With PET-OMAD-S (machine-learned potential), we obtain for Hf2Ir3 in I4/mmm an energy of formation of -0.64 eV per atom.

Calculations on a free-standing 2D crystal of cobalt(II) selenide (CoSe) with EV93 yield a theoretical band gap of 0.00 eV.

Calculations on VAgAu in Cm (1 + 1 superlattice) with PET-OMAD-S (machine-learned potential) yield an energy of formation of 0.14 eV per atom.

Calculations on FScSe in P4/nmm with DFT (PBEsol) yield an energy of formation of -2.63 eV per atom.

With DFT (r2SCAN), we obtain for AlB2-type niobium diboride in P6/mmm an elastic constant C33 of 443.8 GPa, an elastic constant C44 of 224.6 GPa, a Poisson's ratio (Hill average) of 0.212, a longitudinal speed of sound in a polycrystal of 9.175 km/s, a transverse speed of sound in a polycrystal of 5.548 km/s and an elastic Debye temperature of 870.3 K. When it is measured, the Debye temperature is 701 K.

Calculations on Co3Ir4Ni3 in P4/mmm (m/n superlattice, m = 1, n = 1) with PET-OMat-S (machine-learned potential) yield a shear modulus (Hill average) of 121.7 GPa, a Young's modulus (Hill average) of 303.5 GPa, a Poisson's ratio (Hill average) of 0.247, a longitudinal speed of sound in a polycrystal of 4.905 km/s, a transverse speed of sound in a polycrystal of 2.842 km/s and an elastic Debye temperature of 406.1 K.

With DFT (r2SCAN), we obtain for Mo3Nb in P4/mmm a density of states within about 0.4 eV of the Fermi level of 0.511 states/eV per atom.

With DFT (r2SCAN), we obtain for BaCo2Ga4Mg2Sr in P4/mmm (m/n superlattice, m = 1, n = 1) a density of states within about 0.4 eV of the Fermi level of 0.543 states/eV per atom, a shear modulus (Hill average) of 39.84 GPa, a Young's modulus (Hill average) of 98.91 GPa, an elastic constant C11 of 172.3 GPa, an elastic constant C12 of 16.68 GPa and an elastic constant C13 of 11.80 GPa.

With PET-OMat-S (machine-learned potential), we obtain for Al2Be8CoIr in P-4m2 (m/n superlattice, m = 1, n = 1) a volume of 9.2 Å³ per atom.

Calculations on Cu2GaInO4 in R-3m (m/n superlattice, m = 2, n = 2) with RS-DDH yield a theoretical band gap of 2.14 eV.

Calculations on Ca2CuLiO4 in P4/mmm with hybrid DFT (HSE06) yield a lattice constant a of 5.387 Å, a lattice constant c of 3.170 Å, a density of 3.874 g/cm³, a mean distance to the nearest neighbour of 2.011 Å and a mean distance from Ca to its 8 nearest neighbours of 2.479 Å.

Calculations on MnCo2Ge in Fm-3m with DFT-LDA yield a density of states within about 0.4 eV of the Fermi level of 0.500 states/eV per atom, a spin polarisation near the Fermi level of 26.21 %, a largest spin moment on one atom of 2.914 μB, a magnetocrystalline anisotropy (positive for an easy axis) of 0.000 meV/atom, a magnetocrystalline anisotropy per volume (positive for an easy axis) of 0.000 MJ/m³ and an orbital moment of the most magnetic element of 0.018 μB. Experiment gives it an ordered moment of 3.25 μB (for Mn, XMCD).

With DFT-LDA, we obtain for SnV in P6/mmm (remark: doubtful: it includes the strain energy of another functional's geometry) an energy of formation of -0.07 eV per atom.

With AM05, we obtain for Cu2As2SeS in Pmc21 (1 + 1 superlattice) a theoretical band gap of 0.00 eV.

With PET-OMAD-S (machine-learned potential), we obtain for ZnGa2Se4 in P-42m a volume of 23.4 Å³ per atom.

With AM05, we obtain for rock-salt InN in Fm-3m (remark: doubtful: the gap is so narrow that the bands may be crossed or inverted) a theoretical band gap of 0.02 eV. In the lab, InN (phase not stated) shows a band gap of 0.7 eV (298 K, low doping, approximate).